First-principles data

LiAsTe2 (space group R-3m, rhombohedral) by r2SCAN meta-GGA → electronic permittivity 20.29
CsBrCl4 (space group P6_3/mmc, hexagonal) by r2SCAN meta-GGA → computed band gap 1.67 eV
K2MoO4 (space group Pnma) by r2SCAN meta-GGA → energy of formation -2.27 eV/atom; vs expt.: K2MoO4 (C2/m): formation enthalpy = -1498.7 kJ/mol (298 K)
BaCdTe2 (barium cadmium telluride) (space group Pnma, orthorhombic) by r²SCAN+rVV10 → volume 36.8 Å³/atom
AgGaSnSe4 (silver gallium tin selenide) (space group I-4, tetragonal) by r²SCAN+rVV10 → density 5.44 g/cm³, energy above competing phases 11 meV/atom, cohesive energy 3.40 eV/atom; vs expt.: AgGaSnSe4 (tetragonal): density = 5.419 g/cm³ (calculated from X-ray cell)
intermetallic Mg3NiPt2Sn3 (space group P-62m, hexagonal) by r²SCAN, for the best-conducting or the mean polarisation → energy of the lowest plasmon for the best-conducting or the mean polarisation 14.75 eV
CsTa(BO3)2 (space group R-3m, rhombohedral) by HSE06 hybrid DFT → computed band gap 4.55 eV
ZrMnSi (space group Pnma) by r²SCAN, from the Fermi surface → mean plasma frequency 1.28 eV
ScInS2 (scandium indium sulfide) (space group R-3m, rhombohedral) by r²SCAN+rVV10 → static permittivity 55.1
Sc2H2S (space group P63/mmc) by r2SCAN meta-GGA → resistivity at 300 K of a square wire 8 nm wide in r2SCAN 49.4 μΩ cm
B2 ScRu (space group Pm-3m) by r²SCAN+rVV10 → energy of formation -0.55 eV/atom; vs expt.: formation enthalpy = -89 kJ/mol (powder, direct synthesis calorimetry)
Ba2GaSi3 (space group P-6m2) by DFT (PBEsol) → net moment 0.00 μB/atom
yttrium oxybromide (space group P4/nmm, tetragonal) by r2SCAN meta-GGA → electronic permittivity by r2SCAN 3.95
InSbBr6 (space group C2, monoclinic) by r2SCAN meta-GGA → mean hole mass within the layers in r2SCAN 2.06 mₑ
CaNb2S4 (space group Pbcm), temperature: 300 by r2SCAN meta-GGA → lattice thermal conductivity in its best direction at 300 K by the Boltzmann equation in r2SCAN 9.12 W/(m K), mean lattice thermal conductivity with one isotope of each element at 300 K by the Boltzmann equation in r2SCAN 6.22 W/(m K), share of the heat-carrying phonons' scattering that is by four-phonon collisions at 300 K by the Boltzmann equation in r2SCAN 5 %, free path beyond which half of the heat is carried at 300 K by the Boltzmann equation in r2SCAN 36.0 nm
Ti2ZnC (titanium zinc carbide) (space group R-3m, rhombohedral) by phonons alone in r²SCAN, at 300 K → mean free path of electrons at 300 K in r2SCAN 5.1 nm
sodium hexafluorophosphate (space group P6_3, hexagonal) by r²SCAN+rVV10 → volume 14.0 Å³/atom; vs expt.: NaPF6 (Fm-3m): volume = 13.79 Å³/atom (diffraction)
Mg2SnAs2 (magnesium tin arsenide) (space group P-3m1, trigonal) by HSE06, of the electrons alone, at long wavelengths → birefringence 0.191, refractive index 4.310
ScZr3Cd4 (space group I4/mmm) by r2SCAN meta-GGA → density 7.38 g/cm³, energy above competing phases 33 meV/atom, cohesive energy 3.33 eV/atom, states at Fermi level 0.41 per eV per atom
ZnGa3As4 (zinc gallium arsenide) (space group P-43m, cubic) by PBEsol, at 300 K with vibrations → volume at 300 K with vibrations by PBEsol 22.58 Å³ per atom
Pt4SiH (space group P4mm, tetragonal), element: H, at: M by a learned potential, harmonic, on a structure that the potential relaxed and DFT didn't → lowest optical phonon at Γ (negative if imaginary) by a learned potential 67 cm⁻¹, highest phonon at Γ without the LO shift by a learned potential 656 cm⁻¹, lowest phonon among the waves that double the cell (negative if imaginary) by a learned potential -17 cm⁻¹, most imaginary phonon (negative, or 0 if there is none) by a learned potential -17 cm⁻¹, top of the phonon spectrum by a learned potential 659 cm⁻¹, lowest phonon at M (negative if imaginary) by a learned potential 16 cm⁻¹
lithium titanium silicate (space group P4/nmm, tetragonal) by r2SCAN meta-GGA → energy of formation -2.95 eV/atom
LaAcO2Te (space group Cmcm), start: r²SCAN by G0W0@r²SCAN → least direct gap by G0W0 from r2SCAN 3.71 eV, excess of the least direct gap over the band gap by G0W0 from r2SCAN 0.09 eV
β-Li3TaO4 (space group C2/c) by the Bethe-Salpeter equation (on r²SCAN's bands) → total oscillator strength of the first bright exciton 0.13 per nm³, height of the lowest singlet exciton above the lowest triplet 345.7 meV, best-polarised oscillator strength of the first bright exciton 0.4 per nm³, binding energy of the lowest singlet exciton by the Bethe-Salpeter equation 1.372 eV, height of the first bright exciton above the lowest singlet 53 meV, separation of the lowest singlet from the first that isn't dark 0.000 meV